First-principles data

Cd3 Hg2 Te5 in R3m (biaxial ε∥ = +1%, (100) plane) was studied in MACE-MPA-0 (machine-learned potential), where its V/N equals 37.3 A^3/atom. Within DFT (PBE), Nb1 O8 Sc1 Si2 in I-4m2 (biaxial ε∥ = +2.4%, (001) plane) is found to have a harmonic average of the effective mass of holes over crystal directions of 2.264 m_e, a strain energy of 11.92 meV atom⁻¹ and a direction-averaged in-plane stress σip (positive for tension) of 7.258 GPa. Within DFT (PBEsol), Al2 Ga1 In1 P4 in Cm (biaxial ε∥ = -4.5%, (001) plane) is found to have a V/N of 20.4 A^3/atom. Within r2SCAN meta-GGA, Ge1 Sb2 Se2 Te2 in I-4m2 is found to have a V/N of 29.5 A^3/atom. Mg2 Y1 in P6/mmm was studied in DFT (PBEsol), where its V/N equals 25.3 A^3/atom. Experimentally, Mg2 Y1 (P63/mmc) has a volume of 25.65 Å³/atom (diffraction). An isolated sheet of S1 Se1 Sn2 was studied in r2SCAN meta-GGA (remark: doubtful: it relaxed to a cell whose proportions differ from the given one's by over 8%), where its calculated band gap equals 1.62 eV. Within PW91, Ge1 O8 Ti3 in Pmmm is found to have a V/N of 10.5 A^3/atom. CaGa2H2 in P-3m1 (on the lattice of BaGa2H2) was studied in r2SCAN meta-GGA, where its N(E) within ~0.2 eV of EF equals 0.043 states/eV per atom. B-Ta2O5 (biaxial ε∥ = +1.2%, (001) plane) was studied in r2SCAN meta-GGA, where its V/N equals 12.2 A^3/atom. Measurements on unstrained Ta2O5 (Pmmm) find a volume of 12.73 Å³/atom (diffraction). Within PBE0@PBE, Al2 B3 Ga1 N6 in Cm (+0.75% [010] uniaxial strain) is found to have a calculated band gap of 3.69 eV. O2 Se1 V2 in I41md (pressurized to 4.5 GPa) was studied in rSCAN (remark: doubtful), where its V/N equals 14.3 A^3/atom. Pt1 S4 Sn1 in P3m1 (ε_biax = +1.6% in the (0001) plane, all other strains zero) was studied in PBE+D3(BJ), where its lowest ω_opt(Γ) (< 0 if imaginary) equals 26.97 1/cm. Cu1 I1 Lu1 N1 in P3m1 was studied in HSE06 hybrid DFT, where its calculated band gap equals 2.30 eV. cubic GaP was studied in r2SCAN meta-GGA, where its calculated minimum vertical band gap equals 2.361 eV. Measurements on it find a smallest direct gap of 2.9 eV (sphalerite). Within SevenNet-0 (machine-learned potential), H2NiSO5 in C2/c (+2% uniaxial strain along [001]) is found to have a strain energy of 0.907 meV atom⁻¹ and a uniaxial stress σ (positive in tension) of 1.473 GPa. Co1 Ga5 Ti1 in P4/mmm (-2% [001] uniaxial strain) was studied in rev-vdW-DF2, where its V/N equals 15.2 A^3/atom. As1 Fe1 Mn1 in P-62m (ε_biax = +1.5% in the (10-10) plane, all other strains zero) was studied in DFT (PBE), where its maximum site-projected spin moment equals 3.134 Bohr magnetons and its direction-averaged in-plane stress σip (positive for tension) equals 4.893 GPa. When unstrained As1 Fe1 Mn1 (P4/nmm) is measured, the ordered moment is 3.6 μB (for Mn, neutron diffraction). Within r2SCAN meta-GGA, Ge3 O8 Sn5 in Imm2 (biaxial ε∥ = +1.5%, (001) plane) is found to have a calculated minimum vertical band gap of 0.897 eV. Within HSE06 hybrid DFT, O6 Pb1 Sr1 Ti2 in Pmm2 (pressurized to 16 GPa) is found to have a calculated band gap of 3.22 eV. When Pb0.5Sr0.5TiO3 (alloy) is measured, the optical gap is 3.55 eV (film). B6 Co20 Ta3 in Fm-3m was studied in DFT (PBE), where its a-axis lattice constant equals 10.54 angstrom. Al1 B3 N2 P2 in P3m1 was studied in MACE-MPA-0 (machine-learned potential), where its V/N equals 9.9 A^3/atom. Within DFT (PBEsol), Ag1 Al1 Co1 Pt1 in F-43m is found to have an E_f of -0.18 eV/atom. Within HSE06@PBE, anti-Ruddlesden–Popper Ba4As2O in I4/mmm (biaxial ε∥ = +2.4%, (100) plane) is found to have a calculated band gap of 1.25 eV. Within SevenNet-l3i5 (machine-learned potential), Co1 Ir1 Mo1 Ni1 in Pmmm (remark: without LO-TO splitting) is found to have a top zone-centre optical mode of 253 1/cm.